Calculated properties

compound, space group, system, method, remark, result, expt.
Ir2MnGa, Fm-3m, -, r2SCAN, -, G 94 GPa; Young's modulus 248 GPa, -
Mg3N2, Ia-3, -, r2SCAN, -, energy separation to the next conduction band at the CBM 1.11 eV; minimum VB1–VB2 splitting over states near the VBM 0.00 eV; effective hole mass m_h* along the direction of smallest mass 4.39 mₑ; m_h* along the heaviest direction 4.39 mₑ; magnitude of the exchange splitting of the valence band edge 0.00 eV; VB1–VB2 splitting at the VBM 0.06 eV, -
Pb2IBrF2, P4/nmm, -, optB86b-vdW, -, calculated direct band gap 1.95 eV, -
alpha-TiAu, -, -, r2SCAN, -, V/N 16.8 Å³ per atom, TiAu (Pm-3m): volume 17.23 Å³/atom (diffraction)
CdC2O2N2H6I2, P-1, Br_O, the study of a defect in HSE06 (with r2SCAN+rVV10's lattice and size correction), -, HSE06 donor charge transition level below the conduction band minimum 2.30 eV; defect acceptor charge transition level (CTL) relative to E_V from the HSE06 hybrid functional 1.75 eV; HSE06 energy separation between the deepest defect level and the nearest band edge 1.75 eV, -
GeV4Te8, F-43m, -, r2SCAN, -, formation energy per atom -0.45 eV/atom, -
ScTaGe, I4/mmm, -, r2SCAN+rVV10, the magnetic order is undecided, net magnetization 0.00 μB per atom, -
BaCaPrBiO6, P-1, -, HSE06, 4f levels left out, calculated direct band gap 3.72 eV; bandgap calculated with spin–orbit coupling (SOC) 3.45 eV, -